Calculated properties

Crystal, Symmetry, Functional, Formation energy per atom [eV per atom], experimental value
Mg2PtH4, I4/mmm, r²SCANh, -0.40, -
tetragonal Pd-Bi compound PdBi, No. 88, r²SCAN, -0.19, -
triclinic Ta3Te2Cl5, No. 2, r²SCAN+rVV10, -1.15, -
monoclinic K2NaSbS3, No. 9, GGA-PBE, -0.94, -
hexagonal thallium fluoride TlF, No. 194, r²SCANh, -1.82, TlF (Pbcm): formation enthalpy -325 kJ/mol (298 K)
Fe2O3, Pna21, r²SCAN+U, -1.67, formation enthalpy -797.9 kJ/mol (acid solution calorimetry)
LiCaSiB7, Pmc21, r²SCAN, -0.28, -
orthorhombic nickel boride Ni3B, No. 62, GGA-PBE, -0.26, "formation enthalpy -88.9 kJ/mol (orthorhombic, 298 K)"
cubic cesium indium iodide CsInI3, No. 221, r²SCAN+rVV10, -1.08, -
K2TiBr6, Fm-3m, GGA-PBE, -1.47, K2TiBr6 (phase not stated): formation enthalpy -1493 kJ/mol
tetragonal cesium cobalt bromide Cs3CoBr5, No. 140, r²SCAN+rVV10, -1.62, -
monoclinic osmium oxide OsO2, No. 14, GGA-PBEsol, -0.95, OsO2 (P42/mnm): formation enthalpy -70.4 kcal/mol (298 K)
orthorhombic VOF2, No. 43, r²SCAN, -2.96, -
hexagonal strontium nickel germanide SrNi2Ge, No. 194, r²SCAN, -0.41, -
TaWRe, P4mm, r²SCAN, -0.28, -
cubic barium cadmium vanadium oxide BaCdV2O6, No. 225, r²SCAN, -2.44, -